Computed values

1T-HfS2 [P-3m1, trigonal], Er_Hf, 1 in every 9 substituted | HISS (remark: doubtful) | computed largest energy gap near the Fermi level 2.026 eV | net magnetic moment of the simulation cell (spin only) 2.25 μB | maximum local spin moment 2.996 μB; vs measured: undoped HfS2 (P-3m1): band gap = 1.96 eV
YZn4Ga [Cmmm, orthorhombic] | LDA | average DOS within approximately ±0.4 eV of the Fermi level 0.298 states/eV per atom
V3Mo5N8 [P-6m2, hexagonal], Ti_V (site 1 of 2), 11.1% Ti-doped | r2SCAN | average DOS within approximately ±0.4 eV of the Fermi level 0.452 states/eV per atom
BaIr2PdGa4 [R-3m, rhombohedral] | optB88-vdW | average DOS within approximately ±0.2 eV of the Fermi level 0.352 states/eV per atom
SnSSe [P63mc, hexagonal], In_Sn, 1 in every 8 substituted | HSE06+D3(BJ) | computed ε(lowest unoccupied) − ε(highest occupied) 0.000 eV
NbPtGe [P-6m2, hexagonal] | r2SCAN | average DOS within approximately ±0.2 eV of the Fermi level 0.655 states/eV per atom | avg. Fermi velocity vF 3.915 10⁵ m/s
(010) ordered BaSn0.5Ge0.5 surface [Amm2, orthorhombic], 5.2-Å-thick slab | r2SCAN | computed bandgap 0.00 eV
(100) Cu2AlBS4 surface [I-4, tetragonal], 7.6-Å-thick slab | PBEsol | EA 4.62 eV
Hf2ZrS4Se2 [P-3m1, trigonal], Zr_Hf×, 36 atoms per supercell | rev-vdW-DF2 | computed ε(lowest unoccupied) − ε(highest occupied) 0.000 eV
Sr2Pd2Bi3, (100)-oriented film, thickness ≈ 11 Å, indices referred to the ordered cell, Sb substituted for the outermost Bi | r2SCAN | average DOS within approximately ±0.2 eV of the Fermi level 0.274 states/eV per atom
V2GaC MAX phase, Sc_Ga, 1 in every 8 substituted | PBEsol | average DOS within approximately ±0.4 eV of the Fermi level 0.600 states/eV per atom
(100) CsSrCl3 surface [P4/mbm, tetragonal], 3.9-Å-thick slab | HSE06 | surface energy σ 0.24 J m⁻²
VMoMn4 [F-43m, cubic], Co_Mn, 1 in every 16 substituted | LDA | average DOS within approximately ±0.4 eV of the Fermi level 1.407 states/eV per atom
Hf2ZnC [P63/mmc, hexagonal], P_C, 1 in every 8 substituted | r²SCAN+SOC | average DOS within approximately ±0.4 eV of the Fermi level 0.525 states/eV per atom
La4Sn3 [I-43d, cubic], Al_Sn, 1 in every 12 substituted | PBEsol+D3(BJ) (remark: doubtful: it includes the strain energy of another functional's geometry) | ΔE_sub 1.86 eV
LiAlTe2 [I-42d], (110) surface, 20.2 Å film | LAK | EA 3.29 eV
B2CS [I-42d], (110) surface, 7.3 Å film | GW (G₀W₀@PBEsol) | computed direct gap Eg,dir 2.004 eV
Al2Ge2O7 [Fd-3m, cubic] | PBEsol | volume per atom 9.3 Å^3/atom; vs measured: Al2Ge2O7 (C2/c): volume = 11.39 Å³/atom (diffraction)
Au6AgSn8 [R-3, rhombohedral] | WC | average DOS within approximately ±0.4 eV of the Fermi level 0.396 states/eV per atom
In4GaTe3Se2 [R-3m, rhombohedral] | PBEsol | E_f -0.32 eV/atom
(11-20) In4GaAsSb4 surface [R3m, rhombohedral], 4.5-Å-thick slab | PET-OMAD-S (machine-learned potential) | surface energy σ 0.39 J m⁻²
CdHgTe2 [Pnma], (001) surface, 18.0 Å film | HSE12s | computed bandgap 1.52 eV
(11-20) LaNi2In surface [R-3m, rhombohedral], 4.4-Å-thick slab | MACE-MPA-0 (machine-learned potential) | surface energy σ 1.01 J m⁻²
Mo3B2 [P4/mbm], Zn substituting for Mo (6-fold site), 1 in 18 | HSE06 | ΔE_sub 2.16 eV